compound; symmetry; system; functional; result; measured
MoCoSi; F-43m; -; PET-OMat-S (machine-learned potential); "shear modulus (VRH average) 66.28 GPa; Hill-averaged Young's modulus 176.8 GPa; single-crystal elastic constant C11 268.3 GPa; single-crystal elastic constant C12 131.3 GPa; single-crystal elastic constant C44 64.82 GPa; Poisson's ratio ν_H in the Hill approximation 0.334"; -
Pt; -; -; SCAN; mean atomic volume 15 Å³/atom; volume = 15.08 Å³/atom (diffraction)
ZnHg₂CdTe₄; Pmm2; -; MACE-MPA-0+D3(BJ) (machine-learned potential); mean atomic volume 33 Å³/atom; -
CoRh; R3̄m; -; DFT-PBEsol; "density of states within about 0.2 eV of the Fermi energy 1.514 states/eV per atom; Fermi-surface average of v_F 3.441 10⁵ m/s; degree of spin polarisation around E_F -29.95 %; highest spin magnetic moment among all atomic sites 1.871 μ_B"; -
Cd3In2SiO8; Cm; -; DFT-PBE; orientationally averaged effective hole mass (harmonic average) 3.745 mₑ; -
TaInN₂O; C2/m; under 12 GPa pressure; GLLB-SC; calculated band gap E_g 2.0 eV; -
rutile SnO2; P42/mnm; -; PBEsol+U; electron effective mass m* 0.18 mₑ; electron mass = 0.3 m_e (density-of-states)
Ta3Ga; Cmmm; -; DFT (r2SCAN); "ρ_calc 14.66 g cm⁻³; ⟨d_NN⟩ 2.775 Å; a 3.485 Å; b-axis length 4.451 Å; unit-cell edge length c 8.947 Å; mean distance d_avg of the 14 nearest atoms from the Ta site 3.032 Å"; -
InSc₅N₆; P2/m; -; DFT-PBEsol; calculated smallest direct gap 0.429 eV; -
Ga₂InAs₃; P6₃mc; -; HSE06+D3(BJ); calculated smallest direct gap 0.689 eV; -
Na6CdI8; Fm-3m; -; r2SCAN+D3(BJ); "Poisson's ratio ν_H in the Hill approximation 0.249; polycrystalline longitudinal sound velocity 2.693 km/s; transverse acoustic velocity v_T in polycrystalline form 1.558 km/s; Θ_D (elastic) 158.7 K"; -
In₂S₃; P6₁; -; HSE06@PBE; calculated band gap E_g 2.7 eV; In2S3 (β, I41/amd): band gap = 2.0 eV (direct)